Simulation summary

LaNdZr2O7 (space group Imma)
functional: DFT (PBEsol)
volume per atom: 13.8 Å^3/atom

monoclinic Al₂GaInO₆ (space group Cm, no. 8)
functional: DFT (PBEsol)
volume per atom: 10.8 Å^3/atom

gallite (GaCuS₂)
functional: DFT (PBE)
volume per atom: 19.5 Å^3/atom
measured: volume 18.72 Å³/atom (diffraction)

trigonal AlInP₂ (space group P3m1, no. 156)
functional: GFN1-xTB (tight binding)
volume per atom: 23.8 Å^3/atom

monoclinic GaAl₃P₂As₂ (space group Pm, no. 6)
functional: GFN1-xTB (tight binding)
volume per atom: 21.8 Å^3/atom

cubic Ni₂CuO₄ (space group Fd-3m, no. 227)
functional: CHGNet 0.3.0 (machine-learned potential)
volume per atom: 10.0 Å^3/atom

tetragonal SrTiO3 (space group I4/mcm)
functional: DFT (PBEsol)
volume per atom: 11.8 Å^3/atom
measured: volume 11.84 Å³/atom (diffraction)

Al₂ZnO₄ spinel
functional: SevenNet-0 (machine-learned potential)
volume per atom: 9.8 Å^3/atom
measured: volume 9.46 Å³/atom (diffraction)

orthorhombic PdAgLiH₂ (space group Cmcm, no. 63)
functional: r2SCAN meta-GGA
volume per atom: 10.8 Å^3/atom

orthorhombic MgLiF₃ (space group Cmcm, no. 63)
functional: DFT (PBEsol)
volume per atom: 9.8 Å^3/atom

hexagonal Sn₃Pt₂ (space group P6₃/mmc, no. 194)
functional: r2SCAN meta-GGA
volume per atom: 21.6 Å^3/atom
measured: volume 21.08 Å³/atom (diffraction)

tetragonal IrNi (space group P4/mmm, no. 123)
functional: r2SCAN meta-GGA
volume per atom: 12.4 Å^3/atom

cubic WRbO₃ (space group Pm-3m, no. 221)
functional: PET-OMAD-S (machine-learned potential)
volume per atom: 12.4 Å^3/atom

hexagonal HgCsBr₃ (space group P6₃/mmc, no. 194)
functional: PET-MAD-S 1.6 (machine-learned potential)
volume per atom: 36.1 Å^3/atom
measured: HgCsBr3 (P32): volume 37.04 Å³/atom (296 K, diffraction)

SnGe4Si (space group Imm2)
functional: DFT (PBEsol)
volume per atom: 24.2 Å^3/atom

orthorhombic AlInSc₃N₅ (space group Imm2, no. 44)
functional: r2SCAN meta-GGA
volume per atom: 11.1 Å^3/atom

cubic Mg₂SiO₄ (space group Fd-3m, no. 227)
functional: MACE-MPA-0 (machine-learned potential)
volume per atom: 9.8 Å^3/atom
measured: volume 9.36 Å³/atom (diffraction)

tetragonal Hg₂TeS (space group P-4m2, no. 115)
functional: PET-OMat-S (machine-learned potential)
volume per atom: 31.8 Å^3/atom

Mg2SnGeO6 (space group Cm)
functional: MACE-MPA-0 (machine-learned potential)
volume per atom: 12.2 Å^3/atom

CdZnSb4 (space group F222)
functional: DFT (PBE)
volume per atom: 30.6 Å^3/atom

zinc blende SnC
functional: DFT-LDA
volume per atom: 15.5 Å^3/atom

cubic ZnLa₃O₄ (space group P-43m, no. 215)
functional: DFT (PBEsol)
volume per atom: 22.0 Å^3/atom

orthorhombic Cs₂Se₃ (space group Cmc2₁, no. 36)
functional: DFT (PBE)
volume per atom: 40.4 Å^3/atom
measured: volume 37.86 Å³/atom (diffraction)

monoclinic WTeO₆ (space group P2₁, no. 4)
functional: DFT (PBE)
volume per atom: 13.6 Å^3/atom

orthorhombic Ni₂PClBr₂ (space group Pmm2, no. 25)
functional: PBE+D3(BJ)
volume per atom: 20.2 Å^3/atom

tetragonal RbCsClBr (space group P4/mmm, no. 123)
functional: PET-OMAD-S (machine-learned potential)
volume per atom: 40.9 Å^3/atom

tetragonal PdAg₂H₂ (space group I4/mmm, no. 139)
functional: PET-MAD-S 1.6 (machine-learned potential)
volume per atom: 11.6 Å^3/atom

fluorite CdF₂
functional: DFT (PBE)
volume per atom: 13.8 Å^3/atom
measured: volume 13.03 Å³/atom (diffraction)

tetragonal AlB₂N₃ (space group I-4m2, no. 119)
functional: DFT (PBEsol)
volume per atom: 7.3 Å^3/atom

HfWC (space group P3m1)
functional: DFT (PBE)
volume per atom: 14.1 Å^3/atom

trigonal VS₂ (space group P-3m1, no. 164)
functional: PBE+D3(BJ)
volume per atom: 16.0 Å^3/atom

As2Se3 (space group C2/m)
functional: PET-OMAD-S+D3(BJ) (machine-learned potential)
volume per atom: 21.3 Å^3/atom
measured: volume 23.13 Å³/atom (diffraction)